First-principles data

Formula & Symmetry & Theory & Result & experiment \\
\hline
palmierite-type Ba$_{3}$Nb$_{2}$O$_{8}$ & R$\bar{3}$m & r²SCAN & cell volume per atom 17 Å3/atom & volume 17.29 Å³/atom (diffraction) \\
GeBrF & P2$_{1}$2$_{1}$2$_{1}$ & HSE06 & calculated VBM–CBM gap 4.3 eV & - \\